Calculated properties

At the HSEsol level, BaTm2CuO5 (space group Pnma) (remark: 4f levels left out) shows a computed least direct gap of 3.70 eV.

At the r²SCAN level, hexagonal InGaO₃ (space group P6₃/mmc, No. 194) shows a volume of 12 Å³ per atom. In experiments on it, the volume is 11.42 Å³/atom (diffraction).

According to revPBE+D3, CaF₂ (calcium difluoride) (space group Fm-3m, No. 225) has a bulk modulus of 76 GPa. Experimentally, it has a bulk modulus of 82 GPa.

At the LAK level, zinc-blende cadmium monosulfide shows a bulk modulus of 58 GPa. Measurements on CdS (greenockite, P63mc) find a bulk modulus of 60.7 GPa (single crystal, 298 K, adiabatic, constant electric field).

At the HSE06 level, huntite-type gadolinium ferroborate shows a spin moment of Gd of 6.91 μB and a spin moment of Fe of 4.07 μB.

According to r²SCAN, K₃YF₆ (potassium hexafluoroyttrate) (space group P2₁/c, No. 14) has a volume of 18 Å³ per atom.

According to optB88-vdW, Cs3Nb2AsSe11 (space group Cc) has a volume of 32 Å³ per atom. Measurements on it find a volume of 31.08 Å³/atom (diffraction).

At the vdW-DF-cx level, Tm₂S₃ (dithulium trisulfide) (space group Ia-3, No. 206) shows a lattice constant a of 12.408 Å. As measured, it has a = 12.449 Å (θ, Mn2O3 type).

According to MS2, Na7Co2O6 (space group C2/c) (remark: in its own antiferromagnetic order) has a net magnetic moment of 0.0 μB per atom.

According to B3LYP, Bi₂CdS₄ (space group C2/m, No. 12) (geometry optimized at the r²SCAN+rVV10 level) has a computed band gap of 2.4 eV.

At the PBE level, CaAl₂Si₂O₇(OH)₂·H₂O (space group Cmcm, No. 63) shows a lattice constant a of 5.898 Å, a lattice constant b of 8.928 Å and a lattice constant c of 13.246 Å. As measured, it has a = 5.854, b = 8.797, c = 13.139 Å (diffraction, on the paper's own axes).

According to optB86b-vdW, α-quartz-type gallium(III) arsenate (space group P3₁21, No. 152) has a bulk modulus of 37 GPa.